First-principles data

Compound; Symmetry; Case; Functional; Result; experimental value
La1 N2 O1 Ta1; Pmc21, orthorhombic; -; GW (G₀W₀@PBEsol); calculated Eg (direct) 2.247 eV; La1 N2 O1 Ta1 (alloy, Imma): band gap 2.0 eV (optical measurement)
Cs1 K1 Nb2 O6; R3m, rhombohedral; -; HSE12s; calculated Eg (direct) 4.431 eV; -
Ba4PbO5; I4; +3% biaxial strain in the (001) plane, other dimensions held; optB88-vdW; calculated Eg (direct) 2.785 eV; -
Al1 P1 Si1; P3m1, trigonal; [0001] axis strained uniaxially by -3%; DD-PBE0; calculated Eg (direct) 2.118 eV; -
Bi2Sb2SSeTe4; Cm; +2% uniaxial strain along [001]; optPBE-vdW; calculated Eg (direct) 0.375 eV; -
Cu2 Se4 Zn1 Zr1; I-42m, tetragonal; -; WC; calculated Eg (direct) 0.753 eV; -
H6 Ir1 Mg1 Na1; F-43m, cubic; -; RS-DDH; calculated Eg (direct) 5.914 eV; -
C5 Ge3 Ti2; P3m1, trigonal; -; HSE06; calculated Eg (direct) 2.389 eV; -
In2 La2 O2 S1 Se3; Pmc21, orthorhombic; -; HISS; "calculated Eg (direct) 2.578 eV; harmonic mean of the directional hole effective masses 1.135 m0"; -
As1 Ca1 Cd1 H1; P63mc, hexagonal; [11-20] axis strained uniaxially by +1.5%; PBEsol; calculated Eg (direct) 1.110 eV; -
LiVCoAl; F-43m; -2.4% biaxial strain in the (001) plane; B1WC; "calculated Eg (direct) 1.468 eV; E_strained − E_unstrained 13.51 meV per atom; avg. in-plane stress (+ = tension) -7.857 GPa"; -
COS; R3m; at 1.5 GPa; rVV10; calculated Eg (direct) 4.357 eV; -